First-principles data

AM05 predicts that a (110)-oriented L10 NiFe surface (P4/mmm, tetragonal) (film thickness 7.0 Å) has a mean density of states in a window of roughly ±0.2 eV centred on E_F of 1.085 states/eV per atom, a spin polarization near the Fermi level of -62.67 % and a maximum site-projected spin moment of 2.923 μ_B.

MACE-MPA-0 (machine-learned potential) gives Ni₃Mg₂CaH₉ (P3̄m1, trigonal) an atomic volume of 7.9 Å³ per atom.

DFT-r2SCAN predicts that GaInHgSe₄ (C2, monoclinic) has a conduction-band effective mass of 0.13 mₑ.

DFT-PBEsol predicts that a (001)-oriented B1 CdSe surface (film thickness 14.3 Å) has an electron work function of 5.11 eV.

r²SCAN+rVV10 predicts that 2H-MoS2 (P63/mmc) (under +2.4% of biaxial strain in the (0001) plane) has a calculated widest band gap in the vicinity of the Fermi level of 0.660 eV and a calculated gap between the highest occupied and lowest unoccupied levels of 0.660 eV.

DFT-PBE gives a (101̄0)-oriented 2H-NbLiS₂ surface (film thickness 8.7 Å) (remark: doubtful: it includes the strain energy of another functional's geometry) an E_surf of 1.45 J/m^2.

HSEsol predicts that TlAuI₄ (P2₁/c, monoclinic) has a calculated minimum vertical band gap of 0.701 eV.

PBE0@PBE gives ordered Ga₀.₈Al₀.₂P₀.₈As₀.₂ (Cm, monoclinic) a calculated widest band gap in the vicinity of the Fermi level of 2.798 eV and a calculated gap between the highest occupied and lowest unoccupied levels of 2.798 eV.

DFT-PBE predicts that a (101̄0)-oriented ZnO surface (film thickness 11.4 Å) has an ionisation energy of 5.79 eV. Experiment gives it an ionisation energy of 7.82 eV ((10-10) face).

DFT-PBEsol predicts that the (001) surface of Mn2IrPt (C2/m) (4.3 Å film) (remark: not the ground state) has a calculated band gap of 0.00 eV.

WC gives P replacing Se (PSe) (site 5 of 5) in ordered Cd₀.₂Zn₀.₈Se (Cm, monoclinic) (1/15 substitution) (remark: doubtful: the moment doesn't fit the electron count, so bands are partly filled on this k-mesh) a net magnetic moment of the simulation cell (spin only) of 0.556 μ_B and a maximum site-projected spin moment of 0.086 μ_B.

PBE+D3 gives a 2D form of monoclinic InSe (1-layer) (remark: doubtful: it includes the strain energy of another functional's geometry) a formation enthalpy of -0.39 eV/atom.

optB86b-vdW gives a (100)-oriented CoFeBaAs₂ surface (I4̄m2, tetragonal) (film thickness 3.9 Å) (remark: doubtful) an electron work function of 4.43 eV.

Stillinger-Weber (force field) gives Cd2Hg3ZnTe6 (Cm) a frequency of the lowest Γ-point optical mode (negative values denote imaginary frequencies) of 44.57 cm⁻¹.

rev-vdW-DF2 predicts that Hf₄CN₃ (Cmmm, orthorhombic) has a mean density of states in a window of roughly ±0.4 eV centred on E_F of 0.253 states/eV per atom.

MACE-MPA-0 (machine-learned potential) predicts that Sn₃Hf₃O₂ (P6̄2m, hexagonal) has a Hill shear modulus of 47.72 GPa, a Young's modulus E in the Hill approximation of 125.0 GPa, a Γ-point frequency of the computational cell's topmost phonon branch of 531.9 cm⁻¹, a Poisson's ratio from the Hill-averaged bulk and shear moduli of 0.310, a longitudinal sound speed in the polycrystalline material of 4.256 km/s and a S-wave velocity of the polycrystalline material of 2.234 km/s.

vdW-DF-cx predicts that the (010) surface of In2O3 (Pbcn) (11.2 Å film) has an ionisation energy of 6.50 eV. Experiment gives In2O3 (Ia-3) an ionisation energy of 8.15 eV.

DFT-r2SCAN predicts that Pb replacing Al (PbAl) (site 2 of 3) in ordered Ga₀.₄Al₀.₆P₀.₈As₀.₂ (Cm, monoclinic) (1/9 substitution) (remark: doubtful) has a net magnetic moment of the simulation cell (spin only) of 0.127 μ_B and a maximum site-projected spin moment of 0.015 μ_B.

DFT-PBEsol predicts that a (112̄0)-oriented AlGaNAs surface (P3m1, trigonal) (film thickness 5.4 Å) has a ⟨d_NN⟩ of 2.004 Å, a vertical distance between the film's topmost and bottommost nuclei of 4.536 Å and a shortest interatomic distance d_min of 1.810 Å.

DFT (LDA) predicts that a 2D form of AlCr₃O₄Cl₄ has an electron affinity of 4.99 eV.

DFT-PBE gives a (110)-oriented WGeSi surface (I4mm, tetragonal) (film thickness 9.2 Å) an electron work function of 4.36 eV.

RPBE predicts that a 2D form of MoSTe (R3m, rhombohedral) (2-layer stack) (remark: doubtful) has an electron affinity of 3.16 eV.

DFT-PBE gives Ga₃PAs₂ (Imm2, orthorhombic) an atomic volume of 22.7 Å³ per atom.

PBE+rVV10L gives a (110)-oriented InAu surface (P4/mmm, tetragonal) (film thickness 13.4 Å) (remark: doubtful: it includes the strain energy of another functional's geometry) an E_surf of 0.57 J/m^2.